{"formula": "CuYO3", "sg": "R-3c", "xc": "r²SCAN", "volume [Å³/atom]": 11}
{"formula": "ZrGeTe4", "sg": "Cmc21", "xc": "r2SCAN+rVV10", "density [g/cm³]": 6.23, "energy above competing phases [meV/atom]": -33, "cohesive energy [eV/atom]": 3.94}
{"formula": "Co15Fe2Y2", "sg": "R-3m", "xc": "r²SCAN", "density [g/cm³]": 8.08, "energy above competing phases [meV/atom]": 14, "cohesive energy [eV/atom]": 4.75, "states at Fermi level [per eV per atom]": 0.66}
{"formula": "BiRa4AsO", "sg": "P4/nmm", "xc": "r²SCAN", "volume [Å³/atom]": 39}
{"formula": "FeMnKF6", "sg": "F-43m", "xc": "GGA-PBE", "volume [Å³/atom]": 15}
{"formula": "CaF2·5H2O", "sg": "P1", "xc": "r2SCAN+D3", "volume [Å³/atom]": 9}
{"formula": "AuCoO2", "sg": "R-3m", "xc": "r2SCAN+rVV10", "bulk modulus [GPa]": 222}
{"formula": "NbMnRa2O6", "sg": "I4/mmm", "xc": "r2SCAN+U+rVV10", "calculated least direct gap [eV]": 1.46}
{"formula": "NiHfB2O6", "sg": "R-3", "xc": "GGA-PBE", "net moment [μB/atom]": 0.0}
{"formula": "HoB4 (holmium tetraboride)", "sg": "P4/mbm", "xc": "GGA-PBE", "energy of formation [eV/atom]": -0.6}
{"formula": "SnAgLu", "sg": "P6_3mc", "xc": "r²SCAN", "shear modulus [GPa]": 44, "Young's modulus [GPa]": 112}
{"formula": "Fe2Na3S4", "sg": "Cm", "xc": "r²SCAN", "energy of formation [eV/atom]": -1.0}
{"formula": "La2Sr2N3Cl", "sg": "R-3m", "case": "NSP calculation", "xc": "HSE", "calculated band gap [eV]": 1.6}
{"formula": "Sr2InPaO6", "sg": "I4/m", "xc": "GGA-PBE", "volume [Å³/atom]": 15}
{"formula": "AgIrF7", "sg": "C2", "xc": "r²SCAN", "volume [Å³/atom]": 17, "lab value": "AgIrF7 (Pnma): volume = 15.35 Å³/atom (diffraction)"}
{"formula": "HoO(OH)", "sg": "R3m", "xc": "r2SCAN+rVV10", "volume [Å³/atom]": 12}